DFT results

Formula	Symmetry	Case	Functional	Remark	Result	experimental value
Ni3Sn-type Ni3In	-	Zr replacing In, site fraction 1/6	HSE	doubtful	total magnetization of the cell 8.297 μ_B	-
PtAu(10-10) surface	P63/mmc, hexagonal	film thickness 9.7 Å	HISS	doubtful	WF 5.48 eV	-
CoPtNi3(11-20) surface	R3m, rhombohedral	film thickness 6.4 Å	HSEsol	-	WF 4.53 eV	-
Pt9Zn2Sn	P4/mmm, tetragonal	neutral C interstitial, relative to the pure elements, supercell of 24 atoms	DFT-LDA	doubtful: it includes the strain energy of another functional's geometry	formation energy 2.05 eV	-
SrMgAg	P4/nmm	-	TM	doubtful: it includes the strain energy of another functional's geometry	E_f -0.14 eV per atom	-
LaNi2Si2(100) surface	P4/nmm, tetragonal	film thickness 8.1 Å	MS1	doubtful: it includes the strain energy of another functional's geometry	surface energy per unit area 1.40 J/m2	-
IrRuRh4Ni2Al8	Imm2, orthorhombic	-	r²SCAN	-	density ρ 8.334 g/cm3; mean distance to the closest neighbouring atom 2.541 Å; a-axis length 5.919 Å; lattice parameter b 8.360 Å; lattice parameter c 8.362 Å; average distance between Ru and its 8 nearest neighbours 2.545 Å	-
Pd3Ag5	Cmmm	Au substituting for Ag (site 2 of 3), 1 in 20	HSE	-	energy of substitution -0.13 eV	-
SrCa2ZnN	Pmmm, orthorhombic	-	r²SCAN	-	a-axis length 4.860 Å; lattice parameter b 4.868 Å; lattice parameter c 5.269 Å	-
ThRh2B2C	I4/mmm	(100) surface, 7.7 Å film	GGA-PBEsol	-	DOS near EF (about ±0.2 eV) 0.392 states/eV per atom	-
ZrNbSe2Te2	P2/m	neutral Se vacancy, 24-atom cell, from the pure elements	SOGGA	doubtful: it includes the strain energy of another functional's geometry	formation energy 1.96 eV	-
NaAl23N24	R3, rhombohedral	-	r²SCAN	-	max. atomic spin moment ms 0.469 μ_B	-
SrZnO2	P3121	neutral O vacancy, 36-atom cell	GGA-PBEsol	-	computed widest DOS gap near the Fermi level EF 1.859 eV; computed energy gap between occupied and unoccupied states 1.859 eV	SrZnO2 (Pnma): band gap 3.95 eV (nanostructure, optical absorption edge)
HfTi2NbN4	P4mm	Fe substituting for Ti (site 1 of 2), 1 in 8	GGA-PBEsol	-	energy of substitution 3.88 eV	-
ordered Nb2CSi0.5Ge0.5	P-6m2, hexagonal	O replacing C, site fraction 1/8	HSE	-	energy of substitution -0.86 eV	-
SrMg2N2	P4mm, tetragonal	-	HSE	-	computed widest DOS gap near the Fermi level EF 2.102 eV; computed energy gap between occupied and unoccupied states 2.102 eV	-
CoNi2(001) surface	Immm, orthorhombic	film thickness 3.7 Å	HISS	doubtful: the cells may be in different spin or electronic states, so their differences needn't come from the stated change	DOS near EF (about ±0.2 eV) 0.276 states/eV per atom; spin polarization around the Fermi energy -18.43 %; max. atomic spin moment ms 1.949 μ_B	-
Ba2NiF6	-	slab model of the (0001) surface, approximately 9 Å thick, indexed in the ordered unit cell, with Pb on the outermost Ba sites	HISS	-	E_vac − E_CBM 1.96 eV	-
NbVO5	P21/m	-	HSE06+D3	-	density ρ 4.311 g/cm3; mean distance to the closest neighbouring atom 1.740 Å; a-axis length 6.450 Å; lattice parameter b 3.651 Å; lattice parameter c 7.324 Å; interaxial angle β in the conventional cell 89.57 °	-
TaW5Mo3	P-1, triclinic	neutral vacancy on the Mo sublattice (site 3 of 4), relative to the pure elements, supercell of 36 atoms	r²SCAN	-	formation energy 3.94 eV	-
CdSiP2	I-42d, tetragonal	Se replacing Si, site fraction 1/8	r²SCAN	-	a-axis length 5.719 Å; lattice parameter c 10.64 Å; mean dopant–neighbour distance over the 4 closest atoms 2.511 Å; volumetric strain based on volume per atom 2.362 %	-
TiTa4W5	P4/mmm, tetragonal	-	r²SCAN	-	a-axis length 3.218 Å; lattice parameter c 16.04 Å; density ρ 16.90 g/cm3; mean distance to the closest neighbouring atom 2.781 Å; shortest interatomic distance 2.765 Å	-
Y4CNO2	I4/mmm	neutral C vacancy, 32-atom cell, from the pure elements	r²SCAN	-	formation energy 1.99 eV	-
SiP	-	neutral P vacancy in a sheet, 64-atom cell	DFT-LDA	-	WF 5.47 eV	-
Ba2FeTaO6	Fm-3m, cubic	neutral Fe-on-Ta antisite defect, supercell size: 40 atoms	MS-B86bl	not the ground state	total magnetization of the cell 23 μ_B; max. atomic spin moment ms 4.122 μ_B	-
YScPd4Sn2	R-3m	(11-20) surface, 6.9 Å film	r2SCAN+SOC	-	DOS near EF (about ±0.2 eV) 0.439 states/eV per atom	-
ordered Rh2ZnSn0.5Si0.5	P4/mmm, tetragonal	-	r²SCAN	-	a-axis length 4.131 Å; lattice parameter c 6.514 Å	-
Ti2FePtSb2(110) surface	I-42d, tetragonal	film thickness 4.3 Å	vdW-DF3-opt2	doubtful: it includes the strain energy of another functional's geometry	surface energy per unit area 1.65 J/m2	-
AsTe2	P21, monoclinic	Bi replacing Te (site 2 of 4), site fraction 1/24	HSE06+D3(BJ)	-	computed energy gap between occupied and unoccupied states 0.000 eV	-
Li4Nb4SO7	Cm, monoclinic	-	r²SCAN	-	density ρ 5.435 g/cm3; mean distance to the closest neighbouring atom 2.101 Å; a-axis length 22.42 Å; lattice parameter b 2.960 Å; lattice parameter c 5.115 Å; interaxial angle β in the conventional cell 102.0 °	-
Sc5SiTe4	I4/m	(100) surface, 13.6 Å film	HSE	-	computed bandgap energy 0.00 eV	-
Ni6Zn2C	Fm-3m, cubic	neutral vacancy on the Ni sublattice, relative to the pure elements, supercell of 36 atoms	PET-OMat-S (machine-learned potential)	-	formation energy 1.49 eV	-